When trigonal AsCl₆CuRb₂ [P3̄m1] is calculated with PET-OMat-S (machine-learned potential) (remark: without LO-TO splitting), the maximum zone-center phonon frequency (no LO-TO splitting) is 248 1/cm.
We ran DFT (LDA) on CaCu5-type lanthanum pentanickel and found that its net magnetic moment μ is 0.1 μB per atom.
We ran DFT (LDA) on VS2 [Pnnm] (remark: doubtful: it includes the strain energy of another functional's geometry) and found that its formation enthalpy is -1.0 eV atom⁻¹.
When AuBiAsF [P3m1] is calculated with PBE+D3(BJ) (remark: doubtful: the cell's symmetry or starting geometry may have kept it from a lower structure), the density of electronic states g(E) within roughly 0.2 eV on either side of the Fermi level is 0.536 states/eV per atom and the mean Fermi velocity ⟨v_F⟩ is 5.256 10⁵ m/s.
We ran DFT (PBEsol) on monoclinic HfSi₄Ti₂Zr [Pm] and found that its minimum distance from Hf to its nearest neighbors is 2.644 Å and its longest Hf–neighbour distance in the first coordination sphere is 2.812 Å.
When bcc tantalum is calculated with DFT (PBEsol), the elastic stiffness coefficient c44 is 77.15 GPa. In experiments on it, the C44 is 82.5 GPa (at 25 °C, by ultrasonic pulse superposition, on a single crystal).
When rhombohedral ordered HgSe₀.₅Te₀.₅ [R3m] is calculated with PBE0 (remark: doubtful: the k-mesh, or the interpolation on it, may be too coarse), the calculated band-gap energy is 0.4 eV.
We ran DFT (LDA) on hexagonal CoGeMn [P6₃/mmc] (-1% biaxial strain in the (0001) plane) and found that its density of electronic states g(E) within roughly 0.2 eV on either side of the Fermi level is 0.745 states/eV per atom, its spin polarization near E_F is -11.39 % and its largest single-site spin moment (m_max) is 2.808 μB. Experimentally, CoGeMn (hexagonal Ni2In-type, P63/mmc) has an ordered moment of 2.4 μB (for Mn, NMR).